Formula, Case, expt., Method, Atomic volume [A^3/atom]
zircon-type ZrSiO4, -0.75% (001) biaxial strain, unstrained ZrSiO4 (I41/amd): volume 10.90 Å³/atom (diffraction), PBEsol, 10.8